Calculated properties

According to r²SCAN, at 300 K with vibrations, trigonal Mg₄V₂O₉ (#165) has a mean atomic volume at T = 300 K (r²SCAN, lattice vibrations included) of 10.05 Å³ per atom.
At the r²SCAN, at 300 K with vibrations level, tetragonal TaCu₃ (#129) shows a mean atomic volume at T = 300 K (r²SCAN, lattice vibrations included) of 13.35 Å³ per atom.
At the r²SCAN, at 300 K with vibrations level, triclinic Mg₆ZnBe₅Si₆O₂₄ (#1) shows a mean atomic volume at T = 300 K (r²SCAN, lattice vibrations included) of 10.84 Å³ per atom.
At the r²SCAN, at 300 K with vibrations level, orthorhombic AlNbO₃ (#31) shows a mean atomic volume at T = 300 K (r²SCAN, lattice vibrations included) of 10.98 Å³ per atom.
According to r²SCAN, at 300 K with vibrations, cubic CmO₂ (#225) has a mean atomic volume at T = 300 K (r²SCAN, lattice vibrations included) of 13.44 Å³ per atom.
In the lab, CaAl2O4 (P21/c) shows a volume of 12.73 Å³/atom (diffraction). At the r²SCAN, at 300 K with vibrations level, monoclinic CaAl₂O₄ (#14) shows a mean atomic volume at T = 300 K (r²SCAN, lattice vibrations included) of 12.65 Å³ per atom.
When InTaO4 (P2/c) is measured, the volume is 11.98 Å³/atom (diffraction). At the r²SCAN, at 300 K with vibrations level, wolframite InTaO4 (P2/c) shows a mean atomic volume at T = 300 K (r²SCAN, lattice vibrations included) of 12.18 Å³ per atom.
At the r²SCAN, at 300 K with vibrations level, tetragonal Co₄RhIr (#123) shows a mean atomic volume at T = 300 K (r²SCAN, lattice vibrations included) of 12.38 Å³ per atom.
At the r²SCAN, at 300 K with vibrations level, orthorhombic CaPt₃O₆ (#65) shows a mean atomic volume at T = 300 K (r²SCAN, lattice vibrations included) of 11.99 Å³ per atom.
At the r²SCAN, at 300 K with vibrations level, rhombohedral YRh(BO₃)₂ (#148) shows a mean atomic volume at T = 300 K (r²SCAN, lattice vibrations included) of 10.51 Å³ per atom.
According to r²SCAN, at 300 K with vibrations, tetragonal ZrCu (#129) has a mean atomic volume at T = 300 K (r²SCAN, lattice vibrations included) of 17.49 Å³ per atom.
According to r²SCAN, at 300 K with vibrations, cubic Co₂VSb (#225) has a mean atomic volume at T = 300 K (r²SCAN, lattice vibrations included) of 13.55 Å³ per atom.
At the r²SCAN, at 300 K with vibrations level, Li4ZnGa2 (R3m) shows a mean atomic volume at T = 300 K (r²SCAN, lattice vibrations included) of 15.08 Å³ per atom.
According to r²SCAN, at 300 K with vibrations, Y3Th6N8 (P-31m) has a mean atomic volume at T = 300 K (r²SCAN, lattice vibrations included) of 17.52 Å³ per atom.
According to r²SCAN, at 300 K with vibrations, cubic TcPdAs₆ (#201) has a mean atomic volume at T = 300 K (r²SCAN, lattice vibrations included) of 20.06 Å³ per atom.
According to r²SCAN, at 300 K with vibrations, orthorhombic ZnBe₂Te₃ (#36) has a mean atomic volume at T = 300 K (r²SCAN, lattice vibrations included) of 24.75 Å³ per atom.
At the r²SCAN, at 300 K with vibrations level, tetragonal FeAlN₂ (#115) shows a mean atomic volume at T = 300 K (r²SCAN, lattice vibrations included) of 10.80 Å³ per atom.
At the r²SCAN, at 300 K with vibrations level, Ti3B4N (R-3m) shows a mean atomic volume at T = 300 K (r²SCAN, lattice vibrations included) of 8.89 Å³ per atom.
At the r²SCAN, at 300 K with vibrations level, hexagonal RhBO₃ (#182) shows a mean atomic volume at T = 300 K (r²SCAN, lattice vibrations included) of 9.24 Å³ per atom.
In experiments on La3Si6N11 (P4bm), the volume is 12.59 Å³/atom (293 K, diffraction). According to r²SCAN, at 300 K with vibrations, tetragonal La₃Si₆N₁₁ (#100) has a mean atomic volume at T = 300 K (r²SCAN, lattice vibrations included) of 12.71 Å³ per atom.
As measured, TaON (P21/c) has a volume of 10.66 Å³/atom (diffraction). According to r²SCAN, at 300 K with vibrations, baddeleyite-type TaON has a mean atomic volume at T = 300 K (r²SCAN, lattice vibrations included) of 10.75 Å³ per atom.
According to r²SCAN, at 300 K with vibrations, trigonal Mg₄CdS₅ (#156) has a mean atomic volume at T = 300 K (r²SCAN, lattice vibrations included) of 23.39 Å³ per atom.
Experimentally, Lu2Cu2O5 (Pna21) has a volume of 12.50 Å³/atom (diffraction). According to r²SCAN, at 300 K with vibrations, orthorhombic Lu₂Cu₂O₅ (#33) has a mean atomic volume at T = 300 K (r²SCAN, lattice vibrations included) of 12.57 Å³ per atom.
According to r²SCAN, at 300 K with vibrations, orthorhombic MnNiZn (#63) has a mean atomic volume at T = 300 K (r²SCAN, lattice vibrations included) of 12.65 Å³ per atom.
At the r²SCAN, at 300 K with vibrations level, phenakite-type Be₂GeO₄ shows a mean atomic volume at T = 300 K (r²SCAN, lattice vibrations included) of 9.54 Å³ per atom.
At the r²SCAN, at 300 K with vibrations level, hexagonal ZnO (#186) shows a mean atomic volume at T = 300 K (r²SCAN, lattice vibrations included) of 11.90 Å³ per atom.
When MnSe (F-43m) is measured, the volume is 24.64 Å³/atom (diffraction). At the r²SCAN, at 300 K with vibrations level, zinc-blende MnSe (#216) shows a mean atomic volume at T = 300 K (r²SCAN, lattice vibrations included) of 25.01 Å³ per atom.
At the r²SCAN, at 300 K with vibrations level, orthorhombic YTh₃In₂ (#42) shows a mean atomic volume at T = 300 K (r²SCAN, lattice vibrations included) of 30.77 Å³ per atom.
According to r²SCAN, at 300 K with vibrations, B12O15N2 (R32) has a mean atomic volume at T = 300 K (r²SCAN, lattice vibrations included) of 13.52 Å³ per atom.
At the r²SCAN, at 300 K with vibrations level, Ge3N4 (I-43d) shows a mean atomic volume at T = 300 K (r²SCAN, lattice vibrations included) of 11.34 Å³ per atom.
According to r²SCAN, at 300 K with vibrations, ZrSn2O6 (Pbcn) has a mean atomic volume at T = 300 K (r²SCAN, lattice vibrations included) of 12.18 Å³ per atom.
According to r²SCAN, at 300 K with vibrations, cubic Pd₁₆Se₇ (#217) has a mean atomic volume at T = 300 K (r²SCAN, lattice vibrations included) of 17.43 Å³ per atom.